InGaO3 [R3c], -1.5% biaxial strain in the (0001) plane; AM05; computed smallest direct gap: 1.683 eV [experiment: unstrained InGaO3 (β-Ga2O3 type, C2/m): band gap 3.3 eV (approximate)]
Ga7PAs5Sb [R3m, no. 160]; GFN1-xTB (tight binding); elastic constant C44: 24.43 GPa; Poisson's ratio (Hill average): 0.300; Vickers hardness (empirical estimate): 4.029 GPa; longitudinal speed of sound in a polycrystal: 4.358 km/s; transverse speed of sound in a polycrystal: 2.330 km/s; elastic Debye temperature: 266.8 K
Nb2TaVO8 [Cmm2, no. 35]; PET-OMat-S (machine-learned potential) (remark: not the ground state); shear modulus (Hill average): 76.46 GPa; Young's modulus (Hill average): 201.0 GPa
Zn4SSe3 [R3m]; PBEsol (remark: without LO-TO splitting); top optical phonon: 313 cm⁻¹
CrMoN2 [P-3m1]; r2SCAN (remark: doubtful); density of states within about 0.2 eV of the Fermi level: 0.660 states/eV per atom; mean Fermi velocity: 4.444 10⁵ m/s
ZrTiMo2Si4 [Pmm2, no. 25], -1% [001] uniaxial strain; PBE; volume: 15.8 Å³ per atom
Li2CdZnP2 [R3m, no. 160]; PBEsol; lattice constant a: 4.144 Å; lattice constant c: 20.36 Å; density: 4.173 g/cm³; mean distance to the nearest neighbour: 2.487 Å; shortest distance from P to its first shell of neighbours: 2.435 Å; longest distance from P to its first shell of neighbours: 2.681 Å
In2Ga2SSe3 [P3m1, no. 156], -1% [11-20] uniaxial strain; SevenNet-0+D3(BJ) (machine-learned potential); energy relative to the unstrained cell: 0.468 meV/atom; uniaxial stress, positive in tension: -0.574 GPa
GeSi5N8 [Pm], +1.5% biaxial strain in the (001) plane, other dimensions held; PBE; mean electron mass: 0.44 electron masses
Hf3Ti5N8 [P2/m, no. 10]; r2SCAN+rVV10; computed band gap: 0.00 eV
Ba2AgAuBi2 [P-6m2], -3% uniaxial strain along [0001]; B3LYP; computed band gap: 0.00 eV
AlB2-type TiB2 [P6/mmm]; PBEsol; density: 4.593 g/cm³; mean distance to the nearest neighbour: 1.948 Å; lattice constant a: 3.018 Å; lattice constant c: 3.185 Å; mean distance from the Ti site to its 12 nearest neighbours: 2.360 Å [experiment: density 4.5 g/cm³ (pore-free), a = 3.03, c = 3.23 Å]
MgCd2ZnTe4 [I-4, no. 82], ε_biax = +1% in the (001) plane; HSE06@PBE; computed band gap: 1.73 eV
DyFe6Al6 [Immm, no. 71]; PBE; lattice constant a: 4.986 Å; lattice constant b: 8.502 Å; lattice constant c: 8.629 Å
Rb2AgInCl6 double perovskite [Fm-3m, no. 225], ε_biax = -1.5% in the (001) plane; r2SCAN; mean electron mass: 0.30 electron masses
GaBiAl2O6 [Pm, no. 6]; RPBE; hole mass (harmonic mean over directions): 2.610 m_e